| formula | symmetry | case | method | remark | volume [Å³/atom] | observed |
|---|---|---|---|---|---|---|
| NbPt2Se4STe | Cm | - | DFT (PBEsol) | - | 21.2 | - |
| Ir4MgZnTi2 | I4/mmm, #139 | - | PET-MAD-S 1.6 (machine-learned potential) | - | 14.3 | - |
| Gd2Ni7AlP3 | I-4m2, #119 | - | PBE+U | - | 14.0 | - |
| HfZrTiS3Se3 | Cm, #8 | - | PET-OMAD-S+D3(BJ) (machine-learned potential) | - | 20.3 | - |
| Y2Pt4ZnGa3 | P-4m2, #115 | -1.2% uniaxial strain along [110] | DFT (PBEsol) | - | 17.8 | - |
| Sr2CoGe | R3m | - | DFT (PBEsol) | - | 29.8 | - |
| LaVMnP2 | I-4m2, #119 | - | r2SCAN meta-GGA | doubtful | 18.3 | - |
| Zr2Ir2Al3Ga | Cm, #8 | - | r2SCAN meta-GGA | - | 16.9 | - |
| MoWSb3 | Cm, #8 | at 4 GPa | r2SCAN meta-GGA | - | 20.6 | - |
| CoPd5 | P-62m | spins parallel | DFT (PBEsol) | - | 14.1 | - |
| Ag8Ni | I4/mmm, #139 | +3% biaxial strain in the (001) plane | r2SCAN meta-GGA | - | 16.7 | - |
| Pb6Zn2TeSSe6 | I4mm, #107 | - | DFT (PBEsol) | - | 26.5 | - |
| Au8Zn3 | C2/m | - | r2SCAN meta-GGA | - | 16.6 | - |
| Fe5GaAl4 | P4/mmm | - | DFT (PBEsol) | - | 11.5 | - |
| MoAg4 | I4/mmm, #139 | - | EAM (force field) | - | 17.2 | - |
| Co2PtNiN | P4/mmm, #123 | at 10 GPa | HSE06 hybrid DFT | - | 10.9 | - |
| SrTi3O7 | P2_1/m, #11 | -1% uniaxial strain along [100] | MACE-MPA-0 (machine-learned potential) | - | 12.6 | - |
| MgSn2O3 | P4mm, #99 | - | rev-vdW-DF2 | - | 18.0 | - |
| La2Ni3 | Cmce, #64 | +1% uniaxial strain along [001] | DFT-LDA | - | 17.9 | unstrained La2Ni3 (Cmce): volume 19.68 Å³/atom (diffraction) |
| Ta3Ru4Zn | R-3m | - | PET-OMat-S (machine-learned potential) | - | 15.4 | - |
| Ta2Fe3Ni | R-3m, #166 | spins parallel | SOGGA | - | 12.4 | - |
| Zr2HgAl | Amm2, #38 | - | DFT (PBEsol) | - | 20.3 | - |
| Rh2Cu3 | R-3m, #166 | - | PET-OMat-S (machine-learned potential) | - | 12.9 | - |
| TbPt4Au | F-43m, #216 | - | DFT (PBEsol) | - | 17.3 | - |